Crystal, Symmetry, Case, Functional, Result, lab value
paraelectric lithium metaniobate, -, +1% biaxial strain in the (11-20) plane, DFT (PBE), lattice constant a 5.256 Å; lattice constant c 13.93 Å; density 4.455 g/cm³; mean distance to the nearest neighbour 1.995 Å; shortest distance from Nb to its first shell of neighbours 1.996 Å; longest distance from Nb to its first shell of neighbours 2.009 Å, "unstrained LiNbO3 (R-3c): a = 5.138, c = 13.499 Å (diffraction); unstrained LiNbO3 (R3c): density = 4.64 g/cm³ (298 K)"
BiSbSe2Te, P2/m, -, PBE+D3(BJ), lattice constant a 7.226 Å; lattice constant b 4.159 Å; lattice constant c 9.904 Å; density 7.090 g/cm³; mean distance to the nearest neighbour 2.889 Å; β of the conventional cell 104.1 °, -
CeZr₃O₈, Amm2, -, DFT (PBEsol), lattice constant a 3.651 Å; lattice constant b 7.268 Å; lattice constant c 10.46 Å; density 6.484 g/cm³; mean distance to the nearest neighbour 2.122 Å, -
InAlO₃, P6₃/mmc, +1% uniaxial strain along [0001], DFT (PBEsol), lattice constant a 3.246 Å; lattice constant c 12.03 Å; density 5.744 g/cm³; mean distance to the nearest neighbour 1.944 Å; shortest distance from In to its first shell of neighbours 2.177 Å; longest distance from In to its first shell of neighbours 2.177 Å, -
Ni₄AgCuSn₂, R-3m, -1.6% biaxial strain in the (0001) plane, DFT (PBE), lattice constant a 4.232 Å; lattice constant c 21.52 Å; density 9.602 g/cm³; mean distance to the nearest neighbour 2.574 Å; shortest distance from Sn to its first shell of neighbours 2.563 Å; longest distance from Sn to its first shell of neighbours 3.039 Å, -
Cr₃BTeO₉, P6₃, -, PBE+U, lattice constant a 8.381 Å; lattice constant c 4.758 Å, -
Ta2W3Ge5Si5, Cm, -1.2% uniaxial strain along [010], DFT (PBEsol), lattice constant a 8.119 Å; lattice constant b 4.589 Å; lattice constant c 12.27 Å; density 10.90 g/cm³; mean distance to the nearest neighbour 2.638 Å; shortest distance from Ta to its first shell of neighbours 2.645 Å, -
α-tungstia, P4/ncc, +3.6% biaxial strain in the (001) plane, r2SCAN meta-GGA, lattice constant a 5.408 Å; lattice constant c 7.804 Å; density 6.746 g/cm³; mean distance to the nearest neighbour 1.838 Å; shortest distance from W to its first shell of neighbours 1.752 Å; longest distance from W to its first shell of neighbours 1.924 Å, "unstrained WO3 (P21/c): density = 7.16 g/cm³ (crystalline, approximate); unstrained WO3 (P4/ncc): a = 5.288, c = 7.863 Å (diffraction)"
ordered Ga₀.₄Al₀.₆As, I-4m2, -1.6% biaxial strain in the (001) plane, DFT (PBE), lattice constant a 3.998 Å; lattice constant c 29.04 Å; density 4.257 g/cm³; mean distance to the nearest neighbour 2.469 Å; shortest distance from Ga to its first shell of neighbours 2.475 Å; longest distance from Ga to its first shell of neighbours 2.475 Å, -
Ag2InSn, P3m1, -1.6% biaxial strain in the (0001) plane, DFT (PBEsol), lattice constant a 3.093 Å; lattice constant c 19.87 Å; density 9.065 g/cm³; mean distance to the nearest neighbour 2.942 Å; shortest distance from Sn to its first shell of neighbours 2.991 Å; longest distance from Sn to its first shell of neighbours 3.492 Å, -
BaCuRuAs₂, I-4m2, +0.5% biaxial strain in the (001) plane, r2SCAN meta-GGA, lattice constant a 4.117 Å; lattice constant c 12.65 Å; density 6.995 g/cm³; mean distance to the nearest neighbour 2.638 Å; shortest distance from Ru to its first shell of neighbours 2.434 Å; longest distance from Ru to its first shell of neighbours 2.434 Å, -
CaCd₂As₂, P-3m1, -0.5% biaxial strain in the (0001) plane, DFT (PBE), lattice constant a 4.429 Å; lattice constant c 7.253 Å; density 5.589 g/cm³; mean distance to the nearest neighbour 2.798 Å; shortest distance from As to its first shell of neighbours 2.730 Å; longest distance from As to its first shell of neighbours 3.073 Å, "unstrained CaCd2As2 (CaAl2Si2 type, P-3m1): density = 5.74 g/cm³ (X-ray density, X-ray diffraction); unstrained CaCd2As2 (P-3m1): a = 4.391, c = 7.184 Å"